According to hybrid DFT (HSE06), the manganese cobalt gallium carbide Mn2Co4Ga2C [I4/mmm, tetragonal] has a theoretical bandgap energy of 0.00 eV.

According to hybrid DFT (HSE06), the V3Ti5C2N2 (010) surface [Cm, monoclinic] (3.4-Å-thick slab) has a theoretical bandgap energy of 0.00 eV.

According to hybrid DFT (HSE06), the Au-Cu compound Au3Cu [R-3m, rhombohedral] has a theoretical bandgap energy of 0.00 eV. When Au3Cu (ordered L1_2, Pm-3m) is measured, the band gap is 0 eV (metallic, no gap).

At the hybrid DFT (HSE06) level, the (101) face of Y-Ga compound YGa6 [P4/nbm, tetragonal] (11.6-Å-thick slab) shows a theoretical bandgap energy of 0.00 eV.

According to rMS-RPBEl, the iron palladium boride Fe2PdB2 [P4/mbm, tetragonal] has a theoretical bandgap energy of 0.00 eV.

According to DFT (r2SCAN), the (110) surface of MoRu2Si [P4/mmm] (4.0 Å film) has a theoretical bandgap energy of 0.00 eV.

At the DFT-PBEsol level, the ordered GaP0.6As0.4 (010) surface [Imm2, orthorhombic] (9.8-Å-thick slab) shows a theoretical bandgap energy of 0.86 eV. In the lab, bulk GaP0.6As0.4 (alloy, F-43m) shows a band gap of 2.1 eV (300 K).

According to DFT-PBEsol, the (001) surface of In5Sn2 [C2/m] (22.1 Å film) has a theoretical bandgap energy of 0.00 eV.

According to hybrid DFT (HSE06), the (100) face of Mg-Ir-Cu compound Mg3IrCu [Cmcm, orthorhombic] (8.9-Å-thick slab) has a theoretical bandgap energy of 0.00 eV.

At the DFT-PBEsol level, SrAs2Se4 [P1] shows a theoretical bandgap energy of 0.67 eV.

According to HSEsol+SOC, the ordered GeS0.5Te0.5 (100) surface [P21/m, monoclinic] (5.8-Å-thick slab) (remark: doubtful: the cell's symmetry or starting geometry may have kept it from a lower structure) has a theoretical bandgap energy of 1.27 eV.

According to DFT (LDA), the K-Pb-Bi compound KPbBi [P63mc, hexagonal] (remark: doubtful: the gap is so narrow that the bands may be crossed or inverted) has a theoretical bandgap energy of 0.02 eV.

According to r2SCAN+SOC, the HfPo (001) surface [Fm-3m, cubic] (11.9-Å-thick slab) has a theoretical bandgap energy of 0.00 eV.

At the DFT-PBEsol level, the (100) face of V-Mn-Pd compound V2MnPd8 [C2/m, monoclinic] (13.2-Å-thick slab) (remark: doubtful) shows a theoretical bandgap energy of 0.00 eV.

At the hybrid DFT (HSE06) level, the PbGeTeO6 (11-20) surface [P312, trigonal] (5.1-Å-thick slab) shows a theoretical bandgap energy of 4.58 eV.

At the DFT (r2SCAN) level, a (110) slab of ordered W0.4Mo0.6 (with a thickness of about 9 Å) shows a theoretical bandgap energy of 0.00 eV.